Calculated properties

Q: What does r2SCAN+D4 give for Au3AsI (No. 166)?
A: The E_form is 0.04 eV atom⁻¹.

Task: estimate the DFT-PBE result for GaBO3 (C2/c).
Answer: total magnetic moment per atom 0.00 μB per atom

Task: estimate the a fit to the RPA's screening (on r2SCAN's bands) result for SrI2-type calcium dichloride.
Answer: inverse screening radius 1.31 Å⁻¹

Task: estimate the DFT-PBE result for VMnB (P-62m).
Answer: G-modulus 199.7 GPa and Young's modulus E 485 GPa

Task: estimate the r2SCAN+D4 result for molybdic anhydride-II.
Answer: volumetric mass density 4.76 g cm⁻³ and energy above the lowest-energy combination of other phases 26 meV per atom
In experiments on MoO3 (orthorhombic, Pnma), the density is 4.692 g/cm³.

Task: estimate the DFT-r2SCAN result for the Gd-Pa-Pt compound GdPaPt2 (No. 11).
Answer: volumetric mass density 14.39 g cm⁻³, energy above the lowest-energy combination of other phases 16 meV per atom, cohesive energy 6.57 eV atom⁻¹ and electronic DOS g(E_F) 1.07 per eV per atom

Task: estimate the DFT-r2SCAN result for the Sc-Hf-Ir compound ScHfIr8 (No. 38).
Answer: E_form -0.59 eV atom⁻¹

Task: estimate the DFT-r2SCAN result for the Rb-Sr-Hg-Bi compound RbSrHgBi (No. 216).
Answer: E_form -0.66 eV atom⁻¹

Q: What does r2SCAN+U+rVV10 give for TiCl2F (P42/mmc) (remark: the magnetic order is undecided)?
A: The maximum on-site magnetic moment is 0.68 μ_B, the saturation magnetic polarisation J_s is 0.14 T and the lowest energy among non-FM spin configurations, referenced to FM is 0.0 meV per magnetic atom.

Task: estimate the DFT-r2SCAN result for NaC2N3 (No. 5).
Answer: volumetric mass density 2.14 g cm⁻³, energy above the lowest-energy combination of other phases 32 meV per atom and cohesive energy 5.33 eV atom⁻¹

Q: What does DFT-r2SCAN give for cadmium hafnium titanium oxide (Cd2HfTiO6) (No. 146)?
A: The calculated E_gap is 3.05 eV.

Task: estimate the r2SCAN+rVV10 result for Cs5SbBrCl (R3m).
Answer: average volume per atom 51.0 A^3/atom

Task: estimate the DFT-HSE06 result for Ruddlesden-Popper distrontium titanate.
Answer: average volume per atom 13.5 A^3/atom
As measured, Sr2TiO4 (I4/mmm) has a volume of 13.58 Å³/atom (diffraction).

Q: What does DFT-r2SCAN give for calcium iridium platinum boride (Ca2Ir6Pt3B6) (No. 21)?
A: The calculated E_gap is 0.00 eV.

Q: What does DFT-PBE give for LiMn(TeO3)2 (No. 14)?
A: The total magnetic moment per atom is 0.00 μB per atom.

Task: estimate the r2SCAN+U result for Mn2O3(OH) (Pmn21).
Answer: total magnetic moment per atom 1.00 μB per atom

Task: estimate the DFT-PBE result for Cs2Cu3Te2F (R-3m).
Answer: E_form -0.81 eV atom⁻¹

Task: estimate the Boltzmann equation in PET-MAD, on a structure that the potential relaxed and DFT didn't result for tetragonal bismuth(III) oxychloride (temperature: 300).
Answer: relative coherence contribution to the lattice thermal conductivity at 300 K (BTE, machine-learned potential) 6 %, 4ph share of the total scattering rate of heat-carrying phonons at 300 K (phonon BTE with an ML potential) 13 % and mean free path above which phonons carry half of the heat at 300 K (Boltzmann transport, machine-learned potential) 10.9 nm

Q: What does DFT-r2SCAN give for half-Heusler YPdSb (F-43m)?
A: The Bader charge on Pd is -1.05 e.

Q: What does r2SCAN+U give for CoThI5Br (No. 12)?
A: The total magnetic moment per atom is 0.00 μB per atom.

Task: estimate the DFT-r2SCAN result for Li6TaNbO8 (P2).
Answer: volumetric mass density 4.95 g cm⁻³, energy above the lowest-energy combination of other phases 4 meV per atom and cohesive energy 5.58 eV atom⁻¹

Task: estimate the r2SCAN+U+rVV10 result for chromous bromide (No. 88).
Answer: volumetric mass density 4.36 g cm⁻³ and energy above the lowest-energy combination of other phases 14 meV per atom
When CrBr2 (monoclinic, C2/m) is measured, the density is 4.236 g/cm³ (298 K).

Task: estimate the DFT-r2SCAN result for lithium copper fluoride (Li2CuF6) (No. 136).
Answer: average volume per atom 10.2 A^3/atom

Task: estimate the DFT-r2SCAN result for Ca2Fe2O5 (Pmc21).
Answer: calculated smallest valence-to-conduction band separation at the same k-point 1.41 eV